{"compound": "WMo2GeSi5", "space_group": "Cm", "system": "-1.2% uniaxial strain along [010]", "method": "r2SCAN", "density of states N(E) averaged over approximately E_F ± 0.2 eV [states/eV per atom]": 0.075, "energy difference ΔE with respect to the unstrained lattice [meV/atom]": 2.812, "stress along the uniaxial loading direction (positive for tension) [GPa]": -5.465}
{"compound": "TiVCu2", "space_group": "Pmm2", "method": "LDA", "density of states N(E) averaged over approximately E_F ± 0.2 eV [states/eV per atom]": 0.777, "average band velocity magnitude at E_F [10⁵ m/s]": 3.350}
{"compound": "ordered Nb0.5Ta0.5W", "space_group": "#10", "system": "-2.4% biaxial strain in the (001) plane, other dimensions held", "method": "PBE", "remark": "doubtful", "energy difference ΔE with respect to the unstrained lattice [meV/atom]": 35.19}
{"compound": "La2AlRuO6", "space_group": "P4/mmm", "system": "at 6 GPa", "method": "WC", "density of states N(E) averaged over approximately E_F ± 0.2 eV [states/eV per atom]": 0.336}
{"compound": "PdNiGeSi", "space_group": "#26", "method": "MACE-MPA-0 (machine-learned potential)", "lowest ω_opt(Γ) (< 0 if imaginary) [1/cm]": 104.4}
{"compound": "ZrTiH2", "space_group": "Pmmm", "system": "-2% biaxial strain in the (010) plane", "method": "PBEsol", "density of states N(E) averaged over approximately E_F ± 0.2 eV [states/eV per atom]": 0.596, "average band velocity magnitude at E_F [10⁵ m/s]": 2.842, "energy difference ΔE with respect to the unstrained lattice [meV/atom]": 6.822, "mean biaxial stress (tension positive) [GPa]": -4.610}
{"compound": "rock-salt hafnium carbide", "space_group": "#225", "method": "RPBE", "V/N [Å³ per atom]": 12.7}
{"compound": "ordered Sn0.5Ge0.25Si0.25", "space_group": "#115", "system": "-1% biaxial strain in the (001) plane", "method": "PET-OMat-S (machine-learned potential)", "energy difference ΔE with respect to the unstrained lattice [meV/atom]": 1.513, "mean biaxial stress (tension positive) [GPa]": -0.847}
{"compound": "alpha-quartz silica", "space_group": "#154", "system": "+2% uniaxial strain along [0001]", "method": "PBEsol", "calculated minimum direct band gap [eV]": 5.944, "lab value": "unstrained SiO2 (P42/mnm): optical gap 8.75 eV (single crystal, 290 K, optical absorption threshold)"}
{"compound": "HfTi2SnS8", "space_group": "#12", "method": "PET-OMAD-S (machine-learned potential)", "lowest ω_opt(Γ) (< 0 if imaginary) [1/cm]": 57.66}
{"compound": "IrCo3", "space_group": "#187", "method": "SCAN", "V/N [Å³ per atom]": 11.6}
{"compound": "In2Al2NAs3", "space_group": "#6", "system": "+1.2% uniaxial strain along [100]", "method": "SevenNet-0 (machine-learned potential)", "V/N [Å³ per atom]": 21.7}
{"compound": "MnCoNi2", "space_group": "#47", "method": "MEAM (force field)", "V/N [Å³ per atom]": 11.3}
{"compound": "NbSi2C3", "space_group": "#156", "method": "PBEsol", "density ρ [g cm⁻³]": 4.432, "avg. NN distance r_NN [angstrom]": 1.929, "cell length a [angstrom]": 3.156, "lattice parameter c [angstrom]": 16.08, "mean distance d_avg of the 4 nearest atoms from the Nb site [angstrom]": 2.065}
{"compound": "ordered Sr0.5Ca0.5AlO3", "space_group": "#123", "system": "+0.75% uniaxial strain along [001]", "method": "PBEsol", "density of states N(E) averaged over approximately E_F ± 0.2 eV [states/eV per atom]": 0.636}
{"compound": "yttrium orthoaluminate", "space_group": "#155", "system": "at 8 GPa", "method": "PBE", "V/N [Å³ per atom]": 11.1, "lab value": "YAlO3 (P63/mmc) at ambient pressure: volume 12.34 Å³/atom (diffraction)"}
{"compound": "Mo3ReS5Se3", "space_group": "#156", "system": "+2.4% uniaxial strain along [11-20], other dimensions held", "method": "r²SCAN+D3(BJ)", "avg. NN distance r_NN [angstrom]": 2.436, "min. Re–1NN distance [angstrom]": 2.367, "maximum first-shell bond length around rhenium [angstrom]": 2.529}
{"compound": "lonsdaleite germanium", "system": "+2.4% biaxial strain in the (10-10) plane", "method": "GFN1-xTB (tight binding)", "lowest ω_opt(Γ) (< 0 if imaginary) [1/cm]": 52.39}
{"compound": "ordered Co2Si0.75Ge0.25", "space_group": "#6", "system": "+1.5% biaxial strain in the (001) plane", "method": "RPBE", "total magnetic moment per atom [Bohr magnetons per atom]": 0.34}
{"compound": "MoMnCdAl9", "space_group": "#187", "method": "PET-OMat-S (machine-learned potential)", "V/N [Å³ per atom]": 16.8}
{"compound": "BaTiO2S", "space_group": "#6", "method": "PBE", "lowest ω_opt(Γ) (< 0 if imaginary) [1/cm]": 94.61, "average high-frequency dielectric constant": 6.010, "direction-averaged n(0)": 2.451}
{"compound": "CrFeZnAl", "space_group": "P4mm", "method": "SevenNet-0 (machine-learned potential)", "elastic stiffness coefficient c44 [GPa]": 60.38, "Hill-averaged Poisson ratio": 0.354, "v_L (polycrystal) [km/s]": 5.010, "shear sound speed (polycrystalline) [km/s]": 2.380, "elastic Debye temperature θ_D [K]": 340.8}
{"compound": "BiTe", "space_group": "Fm-3m", "method": "LAK", "remark": "without LO-TO splitting", "highest phonon wavenumber at q = 0 (without LO–TO splitting) [1/cm]": 76, "lab value": "BiTe (P-3m1): highest zone-centre phonon 128 cm⁻¹ (film, Raman at room temperature)"}
{"compound": "Ba2SnTiO6", "space_group": "#123", "system": "at 8 GPa", "method": "PBE", "remark": "doubtful", "harmonic average of the effective mass of holes over crystal directions [mₑ]": 1.075}